Simulation summary

DFT-PBEsol predicts that LaAu in Cmcm (-0.5% biaxial strain in the (001) plane) (remark: without LO-TO splitting) has a highest-frequency Γ mode without LO–TO splitting of 124 cm-1.
PET-OMAD-S (machine-learned potential) predicts that HgZnSiTe₄ in I4̄, No. 82 (remark: without LO-TO splitting) has a highest-frequency Γ mode without LO–TO splitting of 354 cm-1.
DFT-PBEsol gives Sc₂O₃ in P3̄m1, No. 164 (remark: without LO-TO splitting) a highest-frequency Γ mode without LO–TO splitting of 558 cm-1. In the lab, Sc2O3 (Ia-3) shows a highest zone-centre phonon of 669 cm⁻¹ (powder, Raman).
PET-OMat-S (machine-learned potential) predicts that Mn₃ZnTe₄ in P4̄3m, No. 215 (remark: without LO-TO splitting) has a highest-frequency Γ mode without LO–TO splitting of 186 cm-1.
SevenNet-l3i5 (machine-learned potential) predicts that rock-salt InSb in Fm-3m (+0.5% biaxial strain in the (001) plane) (remark: without LO-TO splitting) has a highest-frequency Γ mode without LO–TO splitting of 47 cm-1. When unstrained InSb (F-43m) is measured, the highest zone-centre phonon is 179.5 cm⁻¹ (300 K, THz-TDS and far-FTIR reflectivity).
PET-OMat-S (machine-learned potential) gives tetragonal HfO₂ (uniaxial [001] strain of +2%, laterally clamped) (remark: without LO-TO splitting) a highest-frequency Γ mode without LO–TO splitting of 656 cm-1. Experiment gives unstrained HfO2 (P21/c) a highest zone-centre phonon of 773 cm⁻¹ (Raman scattering).
CHGNet 0.3.0+D3(BJ) (machine-learned potential) predicts that Sc₂AlN₃ in Immm, No. 71 (biaxially strained by +3% in the (001) plane) (remark: without LO-TO splitting) has a highest-frequency Γ mode without LO–TO splitting of 502 cm-1.
rev-vdW-DF2 predicts that Y₂Ge₂O₅ in P3̄m1, No. 164 (remark: without LO-TO splitting) has a highest-frequency Γ mode without LO–TO splitting of 469 cm-1.
PET-MAD-S 1.6 (machine-learned potential) predicts that hexagonal CrSi₂ (-1.2% [0001] uniaxial strain) (remark: without LO-TO splitting) has a highest-frequency Γ mode without LO–TO splitting of 484 cm-1. Measurements on CrSi2 (P6222) find a highest zone-centre phonon of 456 cm⁻¹ (the highest Raman-active mode, at 295 K, by Raman spectroscopy, on a single crystal).
DFT-PBE predicts that HfNbC₂ in P6̄m2, No. 187 (constrained to the TiNbC₂ lattice) (remark: without LO-TO splitting) has a highest-frequency Γ mode without LO–TO splitting of 754 cm-1.
DFT-PBE gives 2H-ZnS (+3% [11̄00] uniaxial strain) (remark: without LO-TO splitting) a highest-frequency Γ mode without LO–TO splitting of 319 cm-1. In the lab, unstrained ZnS (F-43m) shows a highest zone-centre phonon of 277.5 cm⁻¹ (16 K, Raman scattering).
rigid-ion Morse (force field) predicts that SnSiO4 in Cmmm (+2.4% biaxial strain in the (001) plane) (remark: without LO-TO splitting) has a highest-frequency Γ mode without LO–TO splitting of 889 cm-1.
optB86b-vdW predicts that beta′-AgZn in Pm3̄m, No. 221 (remark: without LO-TO splitting) has a highest-frequency Γ mode without LO–TO splitting of 152 cm-1.
DFT-PBEsol predicts that InNiSb₂ in P4̄m2, No. 115 (remark: without LO-TO splitting) has a highest-frequency Γ mode without LO–TO splitting of 276 cm-1.
PET-OMat-S (machine-learned potential) predicts that FeCo₃PtNi₃ in P4mm, No. 99 (remark: without LO-TO splitting) has a highest-frequency Γ mode without LO–TO splitting of 255 cm-1.
DFT-PBE predicts that LiFe₂ZnAs₂ in P4mm, No. 99 (+1% [001] uniaxial strain) (remark: without LO-TO splitting) has a highest-frequency Γ mode without LO–TO splitting of 385 cm-1.